First-principles data

When LiFePO4 [R-3] (+3% biaxial strain in the (0001) plane) is calculated with LDA+U (remark: not the ground state), the magnetization M is 0.00 μB/atom. In the lab, unstrained LiFePO4 (orthorhombic olivine, Pnma) shows a saturation moment per atom of 0.6286 μB (single crystal, in a saturating field, 5 K, pulsed-field magnetization).
When Al1 Co1 Cu1 Ti1 [Pmmm, orthorhombic] (at the lattice parameters of TiCoPtAl) is calculated with revPBE, the magnetization M is 0.15 μB/atom.
We ran DFT (LDA) on NiPSe3 [R3] (+0.75% biaxial strain in the (0001) plane) and found that its magnetization M is 0.00 μB/atom.
We ran WC on L21 MnPd2Ge (under biaxial strain of -1.5% in the (001) plane) and found that its magnetization M is 1.01 μB/atom. Measurements on unstrained MnPd2Ge (L21, Fm-3m) find a saturation moment per atom of 0.8 μB (spontaneous magnetisation at 4.2 or 5 K).